GGA-PBEsol gives In5Te3S2 (I4/mmm) a formation enthalpy of -0.31 eV/atom.
GGA-PBEsol predicts that hexagonal Laves phase TiFe2 ((11-20)-plane biaxial strain: -1%) has an average DOS within approximately ±0.4 eV of the Fermi level of 1.294 states/eV per atom, a spin polarisation of the electronic states near the Fermi level of -10.50 %, a maximum local spin moment of 0.923 μ_B and an average of the two in-plane principal stresses (tension taken as positive) of -3.634 GPa. In the lab, TiFe2 (P63/mmc) shows an ordered moment of 1.4 μB (for Fe, the largest, on the 6h site, at 4 K).
HSE06@PBE predicts that Ge3Si3N8 (P-6) (+1% uniaxial deformation along [0001], cell otherwise fixed) has a calculated lowest direct bandgap of 4.659 eV.
PW91 predicts that Ru6Ir (P-3m1) (at 6 gigapascals) has an average volume per atom of 13.7 Å3/atom.
GGA-PBE predicts that Ga7PAs6 (R3m) (remark: doubtful: the gap is so narrow that the bands may be inverted) has an electron band mass of 0.02 m_0.
MACE-MPA-0 (machine-learned potential) predicts that WTaC2 (P4/mmm) has an average volume per atom of 10.8 Å3/atom.
r²SCAN predicts that SbTiNbO6 (P-1) (-0.5% biaxial strain in the (001) plane) has a lattice constant a of 4.824 Å, a length of lattice vector b of 5.484 Å, a c-axis lattice parameter of 8.662 Å, a D_calc of 5.413 g/cc, an average nearest-neighbor distance ⟨d_NN⟩ of 1.903 Å and a shortest center-to-vertex distance in the Ti coordination polyhedron of 1.794 Å.
GGA-PBE predicts that ScInN2 (C2/m) has a calculated lowest direct bandgap of 1.268 eV.
HSE gives a sheet of MoTe2 (biaxial strain ε_∥ = -0.5%) an electron affinity χ of 3.60 eV.
PET-MAD-S 1.6 (machine-learned potential) predicts that MgPt3N3F3 (Pm) ((001)-plane biaxial strain: -1%) has an E_strained − E_unstrained of 3.296 meV per atom and an average of the two in-plane principal stresses (tension taken as positive) of -3.920 GPa.
GGA-PBE gives HfTi3O8 (Cmmm) (+2% strain applied along the [100] axis) a lattice constant a of 6.755 Å, a length of lattice vector b of 6.678 Å, a c-axis lattice parameter of 6.037 Å, a D_calc of 5.489 g/cc, an average nearest-neighbor distance ⟨d_NN⟩ of 1.975 Å and a shortest center-to-vertex distance in the Ti coordination polyhedron of 1.962 Å.
DFT-LDA gives Ba2AgAuSb2 (P-6m2) (same cell size and shape as Ba2AgAuBi2) an average nearest-neighbor distance ⟨d_NN⟩ of 3.064 Å and an average distance from the Sb site to its 3 nearest neighbors of 2.802 Å.
PET-OMat-S (machine-learned potential) predicts that InBN2 (P3m1) (remark: without LO-TO splitting) has a highest optical phonon frequency at Γ of 1126 cm^-1.
GGA-PBE predicts that TaSi2C3 (Imm2) has an average DOS within approximately ±0.2 eV of the Fermi level of 0.368 states/eV per atom.
GGA-PBEsol predicts that MgZn3O4 (Pmm2) (-1% biaxial strain in the (001) plane) has an average volume per atom of 11.8 Å3/atom.
GGA-PBEsol gives Ca2NBr (R-3m) a min. optical phonon freq. at Γ (imag. as negative) of 96.90 cm^-1, a mean clamped-ion dielectric constant of 5.096, a n_avg (long-wavelength limit, mean over directions) of 2.257 and an optical anisotropy Δn (n_e − n_o) of -0.031.
mBJ gives ZnGeO3 (C2/c) (+3.6% uniaxial deformation along [001], cell otherwise fixed) a calculated lowest direct bandgap of 4.111 eV.
r²SCAN gives YLuO3 (R-3c) a hole eff. mass (directional harmonic avg.) of 0.803 m_0.
rev-vdW-DF2 gives CoNiGeSi (Pmm2) (remark: doubtful: it relaxed to a cell whose proportions differ from the given one's by over 8%) an average volume per atom of 12.3 Å3/atom.
GFN1-xTB (tight binding) predicts that HfSi5N8 (I-4) has an average volume per atom of 11.0 Å3/atom.
rev-vdW-DF2 predicts that PbSiPAs (R3m) (at 8 gigapascals) has an average volume per atom of 20.9 Å3/atom.
r2SCANh predicts that O3-LiCoO2 (+1.5% strain applied along the [0001] axis) has a calculated band gap of 3.29 eV.
DFT-LDA gives B82 Ni2In (remark: doubtful: it includes the strain energy of another functional's geometry) a formation enthalpy of -0.06 eV/atom.
r²SCAN predicts that Au5PdSn2 (Pmm2) has an average DOS within approximately ±0.2 eV of the Fermi level of 0.273 states/eV per atom.
SCAN gives Y3Sc2InN6 (Cm) (remark: doubtful: it includes the strain energy of another functional's geometry) a formation enthalpy of -1.67 eV/atom.
GGA-PBE predicts that LiBaBi (P-62m) (+2% uniaxial deformation along [0001], cell otherwise fixed) has an average nearest-neighbor distance ⟨d_NN⟩ of 3.361 Å, a shortest center-to-vertex distance in the Bi coordination polyhedron of 3.268 Å and a longest Bi–X distance (X = first-shell neighbor) of 3.604 Å.
MACE-MPA-0 (machine-learned potential) gives Zn4GeSiO8 (I-4) a VRH shear modulus G of 40.95 GPa, an E_VRH of 110.5 GPa, an elastic stiffness constant C11 of 152.7 GPa, an elastic stiffness constant C12 of 105.3 GPa, an elastic stiffness constant C13 of 106.1 GPa and an elastic stiffness constant C33 of 164.1 GPa.
GGA-PBE gives a sheet of VAsBr (biaxial strain ε_∥ = +3%) (remark: doubtful: the smearing may have much effect on the result) a maximum local spin moment of 0.498 μ_B.
GGA-PBEsol predicts that Al2AsSb (R3m) has a min. optical phonon freq. at Γ (imag. as negative) of 56.91 cm^-1.
PET-OMAD-S (machine-learned potential) gives RuVO4 (P21/c) (+1% biaxial strain in the (001) plane) an E_strained − E_unstrained of 2.603 meV per atom and an average of the two in-plane principal stresses (tension taken as positive) of 4.649 GPa.
GGA-PBEsol predicts that Li2RhScO4 (P-3m1) has an average volume per atom of 12.0 Å3/atom.
GFN1-xTB (tight binding) predicts that SnSi5C6 (Cm) (remark: without LO-TO splitting) has a highest optical phonon frequency at Γ of 841 cm^-1.